Calculated properties

TiZrBa2O6 (No. 99), +1% (001) biaxial strain by PET-OMAD-S (machine-learned potential) => mean atomic volume 14 Å^3/atom
Cu2AsBr (No. 156), uniaxial strain ∥ [11-20]: -1.5% by DFT (r2SCAN) => near-Fermi-level density of states (DOS, window half-width ≈ 0.2 eV) 0.294 states/eV per atom, mean Fermi velocity ⟨v_F⟩ 5.831 10⁵ m/s
SnSiGe2O8 (No. 2), +0.5% (001) biaxial strain by BLYP => hole effective mass m_h* harmonically averaged over directions 1.505 m_0, strain energy 0.385 meV atom⁻¹, ⟨σ_∥⟩ (tension positive) 1.593 GPa
In2SbAs (No. 156) by DFT (PBE) => mean atomic volume 33 Å^3/atom
hcp aluminum, initially HCP by SevenNet-l3i5 (machine-learned potential) => mean atomic volume 16 Å^3/atom [experiment: Al (Fm-3m): volume = 16.60 Å³/atom (diffraction)]
Al2Au3Co3 (No. 69) by optB86b-vdW => magnetization M 0.3 Bohr magnetons per atom
alumina (No. 152) by PW91 (remark: doubtful) => hole effective mass m_h* harmonically averaged over directions 4.878 m_0
In2Sr4PN (No. 38), +2% strain along [100], no Poisson relaxation by DFT (PBE) => mean nearest-neighbor separation 2.878 Å, minimum distance from P to its nearest neighbors 2.914 Å, maximum distance from P to its first-shell neighbors 2.994 Å